| crystal | symmetry | case | functional | remark | computed smallest direct gap [eV] | experiment |
|---|---|---|---|---|---|---|
| CdZnS2 | R3m | - | PBEsol | - | 1.137 | - |
| rhombohedral GeInSbS4 | #160 | - | HSE06 | doubtful: the step to a band edge, which was taken from another method's bands, may not hold here | 0.272 | - |
| hexagonal MoSTe | #186 | - | GW (G₀W₀@PBE) | - | 1.643 | - |
| PbSiC2 | R3m | - | HSE06@PBE | - | 1.649 | - |
| WTeMo2O12 | Cm | - | HSE06@PBE | - | 2.360 | - |
| monoclinic Hf2Sn2S7Te | #8 | at 6 GPa | LAK | - | 0.386 | - |
| alpha-LiAlO2 | - | at 6 GPa | GW (G₀W₀@PBE) | - | 9.524 | - |
| GaAsP2 | - | sheet, -0.75% uniaxial strain along a shortest lattice vector | PBE | - | 0.357 | - |
| tetragonal MgZnO2 | #123 | -0.8% uniaxial strain along [110] | GW (G₀W₀@PBE) | - | 4.051 | MgZnO2 (alloy, P63mc): band gap = 4.5 eV (film) |
| trigonal TiSn2S2Se4 | #156 | -2% uniaxial strain along [11-20] | HSEsol | doubtful: the step to a band edge, which was taken from another method's bands, may not hold here | 0.652 | - |
| rhombohedral Al2AsSb | #160 | - | LAK | - | 1.012 | - |
| zinc-blende AlP | F-43m | +1% biaxial strain in the (110) plane | HSE06 | - | 3.993 | unstrained AlP (F-43m): smallest direct gap = 3.62 eV (experimental value from Madelung's handbook) |